{"formula": "cadmium mercury zinc selenide CdHgZn4Se6", "sg": "P3m1, trigonal", "xc": "PET-OMAD-S+D3(BJ) (machine-learned potential)", "volume [A^3/atom]": 24}
{"formula": "C8H5FN4", "sg": "P-1, triclinic", "case": "3 GPa", "xc": "vdW-DF3-opt2", "volume [A^3/atom]": 9}
{"formula": "Ir-Cu-Hg-Ga compound IrCuHgGa", "sg": "I-4m2, tetragonal", "xc": "r2SCAN", "volume [A^3/atom]": 15}
{"formula": "HgBe4SSe4", "sg": "R3m, rhombohedral", "xc": "PET-OMat-S (machine-learned potential)", "volume [A^3/atom]": 19}
{"formula": "Nb4TiC5", "sg": "R-3m", "xc": "HSE06", "volume [A^3/atom]": 11}
{"formula": "PAt3", "sg": "R-3", "xc": "r²SCAN+D3(BJ)", "volume [A^3/atom]": 41}
{"formula": "V-Cr-Mn compound V2CrMn", "sg": "P4/mmm, tetragonal", "xc": "HISS", "volume [A^3/atom]": 12}
{"formula": "Mg-Ga compound MgGa", "sg": "C2/m, monoclinic", "case": "-0.8% uniaxial strain parallel to [001]", "measured": "unstrained MgGa (I41/a): volume = 19.16 Å³/atom (diffraction)", "xc": "BEEF-vdW", "volume [A^3/atom]": 20}
{"formula": "W-Co compound W7Co6", "sg": "R-3m, rhombohedral", "case": "(10-10) biaxial strain, ε = -2.4%", "xc": "PET-OMAD-S (machine-learned potential)", "volume [A^3/atom]": 13}
{"formula": "zirconium palladium arsenide Zr3Pd4As4", "sg": "I-42m, tetragonal", "xc": "r2SCAN", "volume [A^3/atom]": 20}
{"formula": "BeZnSi2P4", "sg": "C2, monoclinic", "xc": "r2SCAN", "volume [A^3/atom]": 18}
{"formula": "magnesium ruthenium cobalt carbide MgRu2CoC", "sg": "P4/mmm, tetragonal", "xc": "HSE06", "volume [A^3/atom]": 12}
{"formula": "Ag2Tl", "sg": "Cmcm", "xc": "HSE06", "volume [A^3/atom]": 21}
{"formula": "lanthanum copper aluminum germanide La2Cu3Al4Ge", "sg": "P-4m2, tetragonal", "xc": "PBEsol", "volume [A^3/atom]": 19}
{"formula": "Ca2LaPt2PdGe3", "sg": "Amm2, orthorhombic", "xc": "r2SCAN", "volume [A^3/atom]": 20}
{"formula": "Ba-Ag-Sn-Pb compound Ba2Ag4Sn3Pb", "sg": "P-4m2, tetragonal", "xc": "r2SCAN", "volume [A^3/atom]": 27}
{"formula": "YHfFe2CGe2", "sg": "Cm, monoclinic", "xc": "r2SCAN", "volume [A^3/atom]": 15}
{"formula": "Hf-Zr-Zn compound HfZr4Zn", "sg": "P4/mmm, tetragonal", "case": "(100) biaxial strain, ε = -1.5%", "xc": "PET-OMat-S (machine-learned potential)", "volume [A^3/atom]": 21}
{"formula": "Cu3Au-type Pt3Sn", "case": "-1% uniaxial strain parallel to [111]", "measured": "unstrained Pt3Sn (Pm-3m): volume = 16.00 Å³/atom (diffraction)", "xc": "HSE12s", "volume [A^3/atom]": 16}
{"formula": "C4H12I4N2", "sg": "P-1, triclinic", "case": "1.5 GPa", "measured": "C4H12I4N2 (P-1) at ambient pressure: volume = 14.74 Å³/atom (295 K, diffraction)", "xc": "HSE06", "volume [A^3/atom]": 14}
{"formula": "Y4FeRuCo2", "sg": "Pm", "case": "-0.75% biaxial strain in the (010) plane", "xc": "PBEsol", "volume [A^3/atom]": 20}
{"formula": "HfTiGe2O8", "sg": "Imm2", "case": "-0.75% biaxial strain in the (001) plane", "xc": "BEEF-vdW", "volume [A^3/atom]": 11}
{"formula": "Ti-W-Pt-Al compound TiWPt2Al4", "sg": "Pmm2, orthorhombic", "case": "(001) biaxial strain, ε = -2%", "xc": "r2SCAN", "volume [A^3/atom]": 15}
{"formula": "ordered Hf0.5Ti0.5SiC2", "sg": "P3m1, trigonal", "xc": "r²SCAN-L", "volume [A^3/atom]": 12}
{"formula": "niobium molybdenum nitride Nb2MoN3", "sg": "I4/mmm, tetragonal", "xc": "PBEsol", "volume [A^3/atom]": 10}
{"formula": "scandium carbide Sc4C3", "sg": "I-43d, cubic", "xc": "HSE06", "volume [A^3/atom]": 13}
{"formula": "C4H5ClN2O4", "sg": "P2_1/c, monoclinic", "measured": "volume = 10.63 Å³/atom (294 K, diffraction)", "xc": "r²SCAN+D3(BJ)", "volume [A^3/atom]": 10}
{"formula": "Sc2MnTiO6", "sg": "R3", "xc": "PBEsol", "volume [A^3/atom]": 11}
{"formula": "ZrTa2SiC4", "sg": "P3m1, trigonal", "xc": "PET-MAD-S 1.6 (machine-learned potential)", "volume [A^3/atom]": 14}
{"formula": "Cs2NaSbF6", "sg": "Fm-3m, cubic", "xc": "PET-OMAD-S (machine-learned potential)", "volume [A^3/atom]": 19}
{"formula": "Mn2CoPd3", "sg": "Cmmm", "xc": "SevenNet-l3i5 (machine-learned potential)", "volume [A^3/atom]": 14}
{"formula": "wurtzite cadmium monosulfide", "sg": "P6_3mc, hexagonal", "case": "starting prototype: wurtzite", "measured": "volume = 25.12 Å³/atom (diffraction)", "xc": "mBEEF", "volume [A^3/atom]": 26}